- h-boron nitride: HSE06 theoretical least direct gap 6.02 eV; vs expt.: BN (hexagonal (layered), P63/mmc): smallest direct gap 6.42 eV (film, 300 K, photocurrent excitation spectroscopy)
- ThNbGe [P4/nmm]: r2SCAN density 9.65 g/cm³, energy above competing phases 4 meV/atom, cohesive energy 6.02 eV/atom, states at Fermi level 0.60 per eV per atom
- GeI2 [R-3m]: r2SCAN+D4 theoretical band gap 2.24 eV; vs expt.: GeI2 (P-3m1): band gap 2.59 eV (optical measurement)
- La2Sn [I4/mcm]: r2SCAN+rVV10 field gradient Vzz at La 12.80 10²¹ V/m², asymmetry η of the gradient at La 0.71, frequency of ¹³⁹La's highest NQR line 12.92 MHz
- In2SeS2 [I41md]: an optimally tuned hybrid with spin-orbit coupling theoretical band gap 3.39 eV
- ThTe2Br2 [P-1]: r2SCAN+D4 with independent particles and HSE06's gap spread of the onset of absorption between polarisations 0.92 eV
- MgSb2Se4 [Fd-3m]: r2SCAN+rVV10 hole mass in the heaviest direction 0.65 mₑ, holes' distance to the next band at their edge 0.00 eV, electrons' least distance to the next band, among the states near their edge 0.23 eV, holes' least distance to the next band, among the states near their edge 0.00 eV, mean mass of the heavier carrier 0.65 mₑ
- Ga8In2Tl2Cu3 [I4/mmm]: anisotropic Eliashberg theory in r2SCAN superconducting temperature by anisotropic Eliashberg theory in r2SCAN 3.3 K
- geikielite (magnesium titanate) [R-3]: r2SCAN highest vibration at Γ, without the longitudinal shift 717 cm⁻¹, strongest Raman line between 120 and 400 cm⁻¹ 324 cm⁻¹, scattering efficiency of the strongest Raman line between 120 and 400 cm⁻¹ 123.9 10⁻⁹ per cm and steradian, scattering efficiency of all the Raman lines between 120 and 400 cm⁻¹, longitudinal ones aside 445.9 10⁻⁹ per cm and steradian, share of the strongest Raman line between 120 and 400 cm⁻¹ in the spectrum's area 13 %; vs expt.: highest zone-centre phonon 714 cm⁻¹ (powder, 293 K, Raman spectroscopy)
- CoKO2 [R-3m], temperature: 300: r2SCAN+U lattice thermal conductivity in its best direction at 300 K by the Boltzmann equation in r2SCAN+U 40.87 W/(m K), lattice thermal conductivity in its worst direction at 300 K by the Boltzmann equation in r2SCAN+U 15.92 W/(m K), ratio of the best direction's lattice thermal conductivity to the worst's at 300 K by the Boltzmann equation in r2SCAN+U 2.57, mean lattice thermal conductivity with one isotope of each element at 300 K by the Boltzmann equation in r2SCAN+U 33.27 W/(m K), mean width of the phonons, as a share of their frequency, at 300 K by the Boltzmann equation in r2SCAN+U 0.6 %, share of the lattice thermal conductivity that is tunnelling between modes at 300 K by the Boltzmann equation in r2SCAN+U 0.0 %
- Be2ZnN2 [R-3m]: r2SCAN net moment 0.00 μB/atom
- K2PdSe2 [Immm]: HSE06 theoretical band gap 1.52 eV
- AlCo2LiO4 [Pmn21]: r2SCAN+U density 4.06 g/cm³, energy above competing phases 19 meV/atom
- In2ZnSeS2 [P3m1]: r2SCAN+rVV10 energy of formation -0.66 eV/atom
- NaSbBr2F4 [P42/m]: r2SCAN volume 21.6 Å³/atom
- Be2NaAs2 [P-3m1]: r2SCAN+rVV10 width of the clear window above the lowest plasmon 0.00 eV, width of the hyperbolic range of photon energy 0.62 eV, chroma C* 42, lightness L* 70, redness a* 16, yellowness b* 39